Computed values

crystal; symmetry; case; functional; remark; result; observed
SnGeSiN4; Cc, monoclinic; In_Sn, 1 in 4; GGA-PBEsol; -; "total magnetization of the cell 0.999 μB; maximum local spin moment 0.125 μB"; -
wurtzite CdO; P63mc; neutral Cd vacancy, 36-atom cell; r²SCAN; -; "mean radial displacement of the defect's first coordination shell (positive outward) 0.310 angstrom; maximum atomic displacement in the host lattice 0.813 angstrom"; -
GeSiO4 (001) surface; P-421m, tetragonal; 5.6 Å film; GGA-PBEsol; -; E_surf 1.21 J m⁻²; -
TaWMo2P4; Pmm2; B substituting for P (next to 2 Mo and 4 Ta), 6.25% B; r²SCAN; -; "unit cell dimension a 3.198 angstrom; lattice constant b 3.245 angstrom; cell parameter along the c axis 11.25 angstrom; average distance from the impurity site to the 6 nearest atoms 2.393 angstrom; volumetric strain based on volume per atom -1.336 %"; -
GaAl3O6; Cm, monoclinic; V_Al^{×} (site 2 of 3), 30-atom cell; HSEsol; -; "theoretical width of the largest electronic gap close to E_F 2.987 eV; theoretical E_LUMO − E_HOMO 1.618 eV; total magnetization of the cell 3 μB; maximum local spin moment 0.752 μB"; GaAl3O6 (alloy, R-3c): band gap 7.88 eV (film, XPS energy-loss onset)
CdCl2; -; S substituting for Cl in a sheet, 1 in 24; r²SCAN; doubtful; electron affinity 6.66 eV; -
silver bismuth disulfide (AgBiS2); R-3m, rhombohedral; (11-20) facet, 4.1 Å film; GGA-PBEsol; -; ionization potential (IP) 5.36 eV; -
AlZr2HfC4; Pmmm, orthorhombic; -; LDA (VWN); -; density of states within about 0.4 eV of the Fermi energy 0.377 states/eV per atom; -